DFT results

Crystal & Space group & System & Method & Calculated direct gap Eg,dir [eV] & expt. \\
\hline
CSn & P3m1, #156 & - & HSE06@PBE & 1.609 & - \\
NbO5Ta & Pmc21, #26 & under uniaxial strain of -4.5% in the [100] direction, other dimensions fixed & HSE06@PBE & 3.756 & - \\
Hf2ZrSiO8 & P2 & on the lattice of Hf2ZrTiO8 & DFT-PBE & 3.651 & - \\
CuLaOS & P4/nmm, #129 & (110) biaxial strain, ε = +0.5% & PW91 & 1.776 & unstrained CuLaOS (tetragonal, P4/nmm): optical gap 3.14 eV (direct) \\
BaSrTi2O6 & Pmm2 & +2.25% uniaxial strain along [100] & vdW-DF-cx & 2.017 & BaSrTi2O6 (alloy, Pm-3m): smallest direct gap 3.96 eV (film, optical transmittance) \\
cubic Li2S & - & - & GW (G0W0@PBEsol) & 5.915 & - \\
ordered W0.5Mo0.5O3 & P21/m, #11 & - & HSEsol & 3.422 & - \\
ordered Hf0.25Ti0.75O2 & Cmmm, #65 & - & DFT (LDA) & 2.043 & - \\
O2Ti & Pca21, #29 & in the HfO2 lattice & DFT (r2SCAN) & 2.433 & unstrained O2Ti (anatase, I41/amd): smallest direct gap 3.5 eV \\
AgCuO & Cmme, #67 & - & PBE+U & 0.399 & - \\
Ga2O3 & Pbcn, #60 & (001) biaxial strain, ε = +1.2% & HSE06@PBE & 4.005 & unstrained Ga2O3 (β, monoclinic, C2/m): smallest direct gap 4.76 eV \\
Bi2S6SbSc & R3m, #160 & - & PBE+D3(BJ) & 0.761 & - \\